Simulation summary

Within DFT-HSE06, a (010) film of SnSiO4 (about 9 Å thick ({100} on the underlying tetragonal axes), with S for the outermost O) is found to have a theoretical band gap of 2.18 eV.
Within r²SCAN+D3(BJ), substitutional Sb on the S site (site 2 of 3) in Cd₄S₃Te (space group P3m1, trigonal) (substitution level 1/12) (remark: doubtful: it includes the strain energy of another functional's geometry) is found to have a substitution energy of 2.44 eV.
Within HSEsol, the (0001) surface of WSn2 (space group P6222) (7.5 Å film) (remark: doubtful: the k-mesh, or the interpolation on it, may be too coarse) is found to have a work function of 4.29 eV.
As measured, bulk SiC (2H, P63mc) has a band gap of 3.2 eV. The (10-10) surface of 2H-SiC (space group P63mc) (16.0 Å film, hydrogen-capped) was studied in HSE06@PBE, where its theoretical band gap equals 3.50 eV.
InAlO3 (space group R-3c) was studied in DFT-PBEsol (remark: doubtful: it includes the strain energy of another functional's geometry), where its formation energy equals -2.12 eV/atom.
ZrSeTe (space group R3m, rhombohedral) was studied in PET-MAD-S 1.6 (machine-learned potential) (remark: doubtful: it includes the strain energy of another functional's geometry), where its formation energy equals -1.18 eV/atom.
Within DFT-r2SCAN, a neutral Zn vacancy (site 2 of 3) in Cd₂Zn₃S₃Te₂ (space group R3m, rhombohedral) (periodic cell with 30 atoms) (remark: doubtful: the moment doesn't fit the electron count, so bands are partly filled on this k-mesh) is found to have a net spin moment of the cell of 0.748 μB and a largest spin moment on one atom of 0.058 μB.
Within DFT-r2SCAN, As substituting for S in K2MnS2 (space group Ibam) (12.5% As) (remark: not the ground state) is found to have a theoretical widest gap near the Fermi level of 1.147 eV and a theoretical gap between filled and empty levels of 0.216 eV.
Within PET-OMAD-S (machine-learned potential), EuGe2-type BaSi₂(11-20) surface (t_film = 6.1 Å) is found to have a surface energy of 0.58 J/m2.
Substitutional B on the Si site (site 2 of 2) in VSiC₂ (space group P3m1, trigonal) (substitution level 1/8) was studied in DFT-r2SCAN (remark: doubtful: the average over energy may be far from the value at the Fermi level itself, and can even change the other way), where its density of states within about 0.4 eV of the Fermi level equals 0.358 states/eV per atom.
Within DFT-r2SCAN, PdCo₂Si₆(10-10) surface (space group P-3m1, trigonal) (t_film = 6.5 Å) is found to have a surface energy of 1.79 J/m2.
Within HSE06@PBE, ZnCdCl3Br (space group P3m1) is found to have a theoretical band gap of 4.29 eV.
Within rigid-ion Morse (force field), Sr₄ZrTi₃O₁₂ (space group Im-3m, cubic) is found to have an elastic Debye temperature of 617.3 K.
Within PBEsol+D3, Ag₂AlGaAs₂I₂(100) surface (space group C2, monoclinic) (t_film = 9.2 Å) is found to have an ionization potential of 4.74 eV.
CaIn₂Si₂ (space group P2, monoclinic) was studied in DFT-r2SCAN, where its density of states within about 0.4 eV of the Fermi level equals 0.176 states/eV per atom.
Experimentally, BiI3 (R-3) has an ionisation energy of 6.3 eV (film, ultraviolet photoelectron spectroscopy). A 2D slab of rhombohedral BiI₃ (2 ML) was studied in vdW-DF, where its ionization potential equals 6.45 eV.
InGaP₂(100) surface (space group Pmn2₁, orthorhombic) (t_film = 4.0 Å) was studied in DFT-PBEsol, where its ionization potential equals 5.52 eV.
Hf₄PdCd (space group C2/m, monoclinic) was studied in DFT-r2SCAN (remark: doubtful: it includes the strain energy of another functional's geometry), where its formation energy equals -0.29 eV/atom.
Within DFT-PBEsol, LaTaO₄(110) surface (space group C2/m, monoclinic) (t_film = 7.7 Å) is found to have a mean distance to the nearest neighbour of 1.975 Å, a distance between the film's outermost nuclei of 6.698 Å and a shortest distance between two atoms of 1.846 Å.
A sheet of Sb2SeTe2 (space group R3m) (1 layer) was studied in DFT (LDA) (remark: doubtful: it includes the strain energy of another functional's geometry), where its formation energy equals -0.08 eV/atom.
In experiments on AsI3 (R-3), the formation enthalpy is -58.2 kJ/mol, or -0.1508 eV/atom (298.15 K, evaluated thermochemical table). Within DFT (LDA), AsI3 (space group R-3) is found to have a formation energy of -0.59 eV/atom.
Neutral antisite Si on the Cr sublattice in LiCrSi₂O₆ pyroxene (space group C2/c, monoclinic) (40-atom simulation cell, with respect to the elemental phases) was studied in DFT-r2SCAN (remark: doubtful), where its formation energy equals 1.18 eV.
RhCoAs(010) surface (space group Pnma, orthorhombic) (t_film = 7.6 Å) was studied in DFT-PBE, where its magnetic moment equals 0.25 μB/atom.
Within PBE+D3(BJ), a neutral As vacancy (6-fold site) in As₂S₃ (space group C2/m, monoclinic) (periodic cell with 30 atoms) is found to have a mean outward shift of the defect site's first shell of neighbours of 0.004 Å and a largest shift of a host atom of 0.430 Å.
A 2D slab of Bi₃Se₄ (space group R-3m, rhombohedral) (2 ML) was studied in PBE+D3(BJ), where its mean distance to the nearest neighbour equals 2.906 Å, its height between the outermost atoms equals 22.51 Å and its mean spacing of the layers equals 12.50 Å.
Within DFT-r2SCAN, Na substituting for K in K2SbNbO6 (space group Pmm2) (1 in 8) is found to have a theoretical widest gap near the Fermi level of 1.442 eV and a theoretical gap between filled and empty levels of 1.442 eV.
Within SevenNet-l3i5 (machine-learned potential), O substituting for N (next to 3 Sn and 1 Zr) in Zr3Sn3N8 (space group R-3m) (1 in 16) is found to have a substitution energy of -2.46 eV.
Within DFT-PBEsol, Rb₂S₃(100) surface (space group Cmc2₁, orthorhombic) (t_film = 7.4 Å) is found to have an electron affinity of 2.83 eV.
Within DFT-PBEsol, Pb₅S₃SeTe(11-20) surface (space group R3m, rhombohedral) (t_film = 8.6 Å) is found to have a surface energy of 0.34 J/m2.
EuB₆(110) surface (space group Pm-3m, cubic) (t_film = 5.8 Å) was studied in DFT-PBEsol, where its magnetic moment equals 0.97 μB/atom.
Within DFT (LDA), PtNiSi₂(100) surface (space group Pmn2₁, orthorhombic) (t_film = 5.2 Å) is found to have a work function of 4.95 eV.
HfTa₃Se₃O₅ (space group Pmm2, orthorhombic) was studied in MACE-MPA-0 (machine-learned potential), where its formation energy equals -2.05 eV/atom.